Calculated properties

formula  space group  system  method  remark  result  observed
Ga₂InN₃  P3m1  Hg-on-In substitution, 1/4 substitution  PBE  -  calculated largest gap near E_F 0.256 eV; calculated energy of the lowest unoccupied state relative to the highest occupied state 0.000 eV  -
Mn₂RuGe  F4̄3m  -  vdW-DF  doubtful: the average over energy may be far from the value at the Fermi level itself, and can even change the other way  spin polarization near E_F 79.42 %  -
In₂AlGaSb₃As  P1  Si-on-In substitution (next to 1 As and 3 Sb), 1/8 substitution  MACE-MPA-0 (machine-learned potential)  -  energy of substitution 0.88 eV  -
vacancy-ordered double perovskite cesium tin(IV) iodide  -  -  PBE  -  V/N 48.5 Å^3/atom  volume 43.67 Å³/atom (293 K, diffraction)